DFT results

Formula; Symmetry; Case; Method; Remark; Result; experiment
Ba2Mn2O5; P4/mmm; -; r²SCAN; not the ground state; net magnetization 0.9 μB/atom; -
BeCu₂ZrS₄; I4̄2m; -; PBEsol; -; average volume per atom 18 Å^3/atom; -
SnGeSe₂; Pm; ε = +1.5% along [010], all other strain components zero; LDA; -; orientationally averaged effective hole mass (harmonic average) 0.390 m_e; -
pyrite-type palladium diselenide; -; -; HSE06+D3(BJ); -; theoretical energy gap 0.0 eV; PdSe2 (layered pentagonal, Pbca): band gap 0.5 eV (optical transmission and reflection)
Co₃Ni₂AgSb₆; R3̄; -; r2SCAN+rVV10; -; near-Fermi-level density of states (DOS, window half-width ≈ 0.4 eV) 0.584 states/eV per atom; -
NbNiGe; Pnma; +1% (001) biaxial strain; r²SCAN; -; "maximum first-shell bond length around niobium 3.429 Å; (001) out-of-plane strain -0.907 %"; -
tin ditelluride; P6₃mc; -; rev-vdW-DF2; -; formation energy per atom -0.1 eV atom⁻¹; -
AmO2; I41/amd; -; PBEsol+SOC; -; net magnetization 1.5 μB/atom; -
BaCu₂Se₂; Pnma; -; PBEsol; -; average volume per atom 21 Å^3/atom; volume 21.75 Å³/atom (diffraction)
Hg₂Mg₅S₇; I4̄m2; -; optB88-vdW; -; theoretical minimum direct band gap 1.130 eV; -
BaPdSe₃; P6₃/mmc; -; r²SCAN; -; formation energy per atom -1.1 eV atom⁻¹; -
Cd₂ZnC₁₀N₄O₈H₁₄Cl₄; P1̄; -; r²SCAN; -; average volume per atom 12 Å^3/atom; -